{"formula": "NaLiTe", "sg": "P4/nmm, no. 129", "xc": "HSE06", "calculated band gap [eV]": 3.1}
{"formula": "tetragonal Na2ZnSnS4", "xc": "r2SCAN", "calculated band gap [eV]": 2.5, "experiment": "band gap 3.1 eV (tetragonal)"}
{"formula": "RhSn11O24", "sg": "Pmmm, no. 47", "xc": "HSE06", "calculated band gap [eV]": 2.0}
{"formula": "Cu2GeTe3", "sg": "Imm2", "xc": "LDA", "calculated band gap [eV]": 0.0}
{"formula": "NiWO4", "sg": "P2/c", "xc": "HSE06", "calculated band gap [eV]": 4.1, "experiment": "band gap 3.0 eV (monoclinic wolframite, powder, 300 K, optical absorption)"}
{"formula": "CsAgTe3", "sg": "C2/c", "xc": "HSE06", "calculated band gap [eV]": 0.8}
{"formula": "AgGe2SbTe4", "sg": "Pm, no. 6", "xc": "HSE06", "calculated band gap [eV]": 0.0}
{"formula": "ReTe2Cl4", "sg": "I-4", "xc": "r2SCAN+rVV10", "calculated band gap [eV]": 2.4}
{"formula": "Mg15PtS16", "sg": "Im-3m, no. 229", "xc": "r2SCANh", "calculated band gap [eV]": 1.9}
{"formula": "Heusler Ru2NbGa", "sg": "Fm-3m", "xc": "r2SCAN", "calculated band gap [eV]": 0.0}
{"formula": "LuBi15Zr8O40", "sg": "P1, no. 1", "xc": "r2SCANh", "calculated band gap [eV]": 3.1}
{"formula": "Hf2C", "sg": "Fd-3m", "xc": "r2SCAN", "calculated band gap [eV]": 0.0}
{"formula": "rocksalt SrSe", "sg": "Fm-3m, no. 225", "xc": "G0W0 with spin-orbit coupling", "calculated band gap [eV]": 3.9, "experiment": "optical gap 3.73 eV (NaCl type, 300 K, absorption edge)"}
{"formula": "LiV54", "sg": "P4/mmm", "case": "no spin", "xc": "r2SCAN", "calculated band gap [eV]": 0.0}
{"formula": "BaYCl5", "sg": "C2/c, no. 15", "xc": "HSE06", "calculated band gap [eV]": 5.4}
{"formula": "C6H5O4N2F", "sg": "P21/c", "xc": "HSE06", "calculated band gap [eV]": 4.5}